Compound; Symmetry; Case; Theory; Remark; Result; experimental value
TiHg; -; (101)-oriented film, thickness ~14 Å, Pd replacing the outermost Hg atoms; PBEsol+DMFT; -; computed energy gap 0.0 eV; -
Pd3In; P63/mmc; (0001) surface, 6.8 Å film; MS-PBEl; -; work function 4.7 eV; -
BaAg3Sb2; P-1; neutral antimony vacancy (5-fold site), periodic cell with 24 atoms; HSE06; -; DOS near E_F (about ±0.4 eV) 0.197 states/eV per atom; -
WRhAl2; Cmmm; -; LDA; -; DOS near E_F (about ±0.4 eV) 0.556 states/eV per atom; -
WRu2Si; -; (110) film, about 8 Å thick (on the ordered crystal's own axes), with Fe for the outermost Ru; r²SCAN; -; "DOS near E_F (about ±0.2 eV) 0.643 states/eV per atom; spin polarization ratio near the Fermi energy -30.37 %; maximum local spin moment 2.393 μB"; -
MnFeCo2Ni4; C2/m; -; PBEsol; -; "cell parameter a 8.547 Å; b-axis lattice constant 4.924 Å; unit-cell edge length c 4.953 Å"; -
Rh2Cu5; P-1; substitutional zinc on the copper site (next to 8 Cu and 4 Rh), 1 in every 20 substituted; optPBE-vdW; doubtful: it includes the strain energy of another functional's geometry; energy of substitution -0.6 eV; -
Co2Al3; I4/mmm; neutral cobalt vacancy, Al-rich limit, 25-atom supercell; r²SCAN; -; E_form 0.1 eV; -
CdZnSSe; R3m; neutral S vacancy (site 3 of 4), 48-atom cell, from the pure elements; r2SCAN+D3(BJ); -; E_form 2.8 eV; -
Ag3NO3Se; R3c; Ge substituting for Se, 1 in 4; rev-vdW-DF2; doubtful: it includes the strain energy of another functional's geometry; energy of substitution -1.7 eV; -
V2Ir3Al; P4/mmm; substitutional germanium on the aluminum site, 1 in every 4 substituted; rev-vdW-DF2; -; DOS near E_F (about ±0.4 eV) 0.767 states/eV per atom; -
Cs2AsF5; I4mm; (100) facet, film 16.5 angstroms in thickness; MS-PBEl; doubtful: it includes the strain energy of another functional's geometry; surface energy 0.1 J/m^2; -
TaS2; R-3m; substitutional lead on the tantalum site, 1 in every 8 substituted; r2SCAN+rVV10; -; DOS near E_F (about ±0.4 eV) 0.441 states/eV per atom; -
CdSnZnO3; P21/m; -; HISS; -; "computed E_g (direct) 3.035 eV; direction-averaged hole mass m_h (harmonic mean) 1.206 m₀"; -
In3Al4P2As5; Cm; -; HSE06; -; average volume per atom 24 Å^3/atom; -
YNiGe3; Cmmm; (100) surface, 4.0 Å film; r²SCAN; -; computed energy gap 0.0 eV; bulk YNiGe3 (Cmmm): band gap = 0 eV (a metal, no gap)
GaSH; P1; substitutional cadmium on the gallium site (site 2 of 2), 1 in every 8 substituted; r2SCAN+D3(BJ); -; "cell parameter a 3.647 Å; b-axis lattice constant 3.647 Å; unit-cell edge length c 10.00 Å; average distance from the dopant site to its 4 nearest neighbors 2.518 Å; relative change in mean atomic volume 2.317 %"; -
HfCu4Zn4; I4/mmm; (100) facet, film 12.6 angstroms in thickness; HSE06; -; computed energy gap 0.0 eV; -
AgHg2I5; P1; -; r²SCAN; -; "computed maximum gap around the Fermi energy 1.862 eV; computed energy of the lowest unoccupied state relative to the highest occupied state 1.862 eV"; -
Sr2RhAgN; P4/mmm; -; HSE06; -; "second-order elastic constant C33 283.1 GPa; second-order elastic constant C44 24.69 GPa; Poisson's ratio ν_H in the Hill approximation 0.274; polycrystalline P-wave velocity 4.369 km s⁻¹; transverse elastic wave velocity in the polycrystal 2.439 km s⁻¹; elastic Debye temperature θ_D 286.9 K"; -
Ti4GaC2Se; P-6m2; substitutional vanadium on the titanium site (site 2 of 2), 1 in every 16 substituted; MACE-MPA-0 (machine-learned potential); -; energy of substitution 0.5 eV; -
Pd4AuIn; C2/m; (100) facet, film 8.4 angstroms in thickness; HISS; doubtful; work function 4.7 eV; -
MgPt7Sb2P2; C2/m; substitutional tin on the antimony site, 1 in every 8 substituted; r²SCAN; -; "cell parameter a 5.483 Å; b-axis lattice constant 5.481 Å; unit-cell edge length c 14.82 Å; average distance from the dopant site to its 5 nearest neighbors 2.764 Å; relative change in mean atomic volume 0.010 %"; -
BaRuIrGe2; I-4m2; (100) facet, film 4.3 angstroms in thickness; r2SCAN+SOC; doubtful: it includes the strain energy of another functional's geometry; surface energy 1.4 J/m^2; -